Simulation summary

formula  symmetry  system  functional  remark  result  measured
Cu2ZnB2S5  P1  -  hybrid DFT (HSE06)  -  formation energy -0.53 eV per atom  -
triclinic LiAgB2O4  #1  -  Slack's formula on r2SCAN+rVV10's elastic constants  -  κ_L (Slack, 300 K) 1.0 W m-1 K-1  -
Sr2CuF6  Cmce  -  DFT (r2SCAN)  the magnetic order is undecided  magnetic moment 0.11 Bohr magnetons per atom  -
rhombohedral K2Sn2O3  -  -  DD-r2SCANH with spin-orbit coupling  -  difference between the lowest direct and fundamental band gaps (E_dir − E_g) in DD-r2SCANH 0.00 eV  -
trigonal Rb6SnI10  #163  -  r2SCAN+rVV10  -  volume per atom 41.3 Å³/atom  -
GdPd6Ag  Fm-3m  -  DFT (r2SCAN)  -  volume per atom 16.4 Å³/atom  -
tetragonal MnCrAsO6  #113  -  PBE+U  -  mass density 5.16 g/cm^3; N(E_F) 0.33 per eV per atom  -
Li4Mn2As3  C222  -  DFT (r2SCAN)  -  magnetic moment 0.44 Bohr magnetons per atom  -
monoclinic Mg4Mn5(AsO4)6  #5  element: Mg  r2SCAN+U  -  energy above hull after full Mg removal 109 meV per atom  -
orthorhombic BaSrCo2O5  #47  -  r2SCANh  -  maximum magnetic moment on an individual atom 2.84 μB; μ_0M_s 0.00 T; energy of the lowest non-ferromagnetic order relative to the ferromagnetic state -329 meV per magnetic atom  -
Lu2HgF8  Cm  start: r²SCAN  G0W0 from r2SCAN  -  smallest direct energy gap from single-shot GW with r²SCAN orbitals and eigenvalues 7.13 eV; minimum direct gap minus fundamental gap from G0W0 on top of r2SCAN 0.45 eV  -
cubic BiPtBr  #198  -  r2SCAN+rVV10  -  volume per atom 25.4 Å³/atom  -
hexagonal CsNaO2  #194  -  DFT (r2SCAN)  -  formation energy -1.13 eV per atom  -
hexagonal Rb2NiCl6  #186  -  r2SCAN+rVV10  -  mass density 3.27 g/cm^3; formation energy with respect to competing phases 18 meV per atom; atomization energy per atom 3.09 eV per atom  -
Cu4TiS4  I-42m  -  DFT (r2SCAN)  -  magnetic moment 0.00 Bohr magnetons per atom  -
orthorhombic KSiB3  #58  -  r2SCAN+rVV10  -  calculated E_g^dir 2.72 eV  -
monoclinic Li3(TeO3)(OH)  #11  -  r2SCAN+rVV10  -  volume per atom 11.3 Å³/atom  volume = 11.85 Å³/atom (293 K, diffraction)
cubic NbTc2Sb  #225  (110) surface plane  r2SCAN+rVV10  -  vacuum work function 4.33 eV  -
orthorhombic K3Cu4S8  #44  -  DFT (r2SCAN)  -  magnetic moment 0.00 Bohr magnetons per atom  -
orthorhombic TlBF4  #62  -  DFT (r2SCAN)  -  magnetic moment 0.00 Bohr magnetons per atom  -
tetragonal Ba3WN4  #114  ISPIN = 1  DFT (PBE)  -  formation energy -0.79 eV per atom  -
orthorhombic CdSnSeBr2  #62  -  hybrid DFT (HSE06)  -  calculated E_g^dir 2.13 eV  -
ReCl3  R32  -  r2SCAN+rVV10  -  formation energy -0.85 eV per atom  ReCl3 (R-3m): formation enthalpy = -264 kJ/mol, or -0.684 eV/atom (298 K)
cubic Ca2PtTl  #225  -  DFT (r2SCAN)  -  magnetic moment 0.00 Bohr magnetons per atom  -
orthorhombic Cs5Tl2Mn2F11  #38  -  r2SCAN+U  -  maximum magnetic moment on an individual atom 4.23 μB; μ_0M_s 0.00 T; energy of the lowest non-ferromagnetic order relative to the ferromagnetic state -15.9 meV per magnetic atom  -
tetragonal KBrO4  #88  -  DFT (r2SCAN)  -  magnetic moment 0.00 Bohr magnetons per atom  -
La3Sn5  Cmcm  -  DFT (PBE)  -  calculated band-gap energy 0.00 eV  band gap = 0 eV (metallic, no gap)
tetragonal BaLa2S4  #122  -  r2SCAN+rVV10  -  magnetic moment 0.00 Bohr magnetons per atom  -
rhombohedral HgPtF6  #148  -  hybrid DFT (HSE06)  -  calculated E_g^dir 3.86 eV  -
triclinic FeCrVO7  #1  -  r2SCAN+U  -  mass density 3.33 g/cm^3; formation energy with respect to competing phases 19 meV per atom  -
Cd2B2O5  Pc  -  hybrid DFT (HSE06)  -  calculated band-gap energy 3.96 eV  -
monoclinic Tl2HgCd2Te4  #15  -  r2SCAN+rVV10  -  B_0 27 GPa  -